Simulation summary

Formula  Space group  System  Functional  Remark  Mean atomic volume [A^3/atom]  lab value
As2CrMo  Pmc21  -  HSE12s  -  15  -
GeHfO7Sr3  I4mm  -  MACE-MPA-0+D3(BJ) (machine-learned potential)  -  14  -
SnHgZn2S4  I-42m  -2% biaxial strain in the (001) plane  r²SCAN  -  24  -
AlC2Hf4Te  P-6m2  -  rMS-RPBEl  -  17  -
Sn2Y  Cmcm  -  MACE-MPA-0 (machine-learned potential)  -  26  -
epsilon-dititanium nitride  -  -2.4% biaxial strain in the (100) plane  GFN1-xTB (tight binding)  -  12  unstrained Ti2N (P42/mnm): volume = 12.37 Å³/atom (diffraction)
germanium antimonide  R3m  -  r2SCAN+rVV10  -  29  -
Al3Hf3PtRh2  P-62m  -  SevenNet-0 (machine-learned potential)  doubtful: it relaxed to a cell whose proportions differ from the given one's by over 8%  17  -